Calculated properties

Calculations on Cu7 Sn1 [Fm-3m] with GGA-PBEsol yield a ΔH_f of 0.02 eV atom⁻¹. Calculations on Mg3 Mn1 O4 [Pmmm] with GGA-PBEsol yield a ΔH_f of -2.42 eV atom⁻¹. Calculations on TaW2Ti4V2 [C2/m] with HSE yield a DOS within ~0.2 eV of E_F of 0.867 states/eV per atom. With HSE, we obtain for Al1 Hf1 Mo3 Nb3 [R3] (remark: doubtful: the average over energy may be far from the value at the Fermi level itself, and can even change the other way) a DOS within ~0.2 eV of E_F of 0.287 states/eV per atom. With GGA-PBEsol, we obtain for α-Zn2V2O7 (remark: doubtful) a m_e* of 2.50 m₀. With HSE06@PBE, we obtain for ordered Mg0.25Zn0.75O [Pm] (+0.75% uniaxial deformation along [001]) a calculated band gap E_g of 3.10 eV. Experimentally, Mg0.25Zn0.75O (alloy, P63mc) has a band gap of 3.83 eV (film, optical absorption). Calculations on Ag3 Co4 In3 Sn2 [R3m] with GGA-PBEsol (remark: not the ground state) yield a ΔH_f of 0.24 eV atom⁻¹. With EV93, we obtain for LaGaO3 [Imma] a calculated E_g (direct) of 4.028 eV. Experimentally, LaGaO3 (Pnma) has a band gap of 4.4 eV. Calculations on Al1 Fe2 Ga1 Ir4 [P4/mmm] with DFT-LDA yield a bulk elastic modulus of 271 GPa. Calculations on Ni1 Pd1 Sr1 Zn5 [Imm2] with DFT-LDA yield a DOS within ~0.2 eV of E_F of 0.463 states/eV per atom. With GGA-PBEsol, we obtain for As1 Fe3 W2 [P6_3/mmc] (120° magnetic order) a net magnetic moment μ of 0.00 Bohr magnetons per atom. With GGA-PBEsol, we obtain for Ca1 Cu2 O3 [Pmmn] ([100] axis strained by +3%, remaining dimensions unchanged) a DOS within ~0.4 eV of E_F of 0.294 states/eV per atom, an E_strain of 6.984 meV/atom and a σ_uniaxial (tensile > 0) of 5.848 GPa.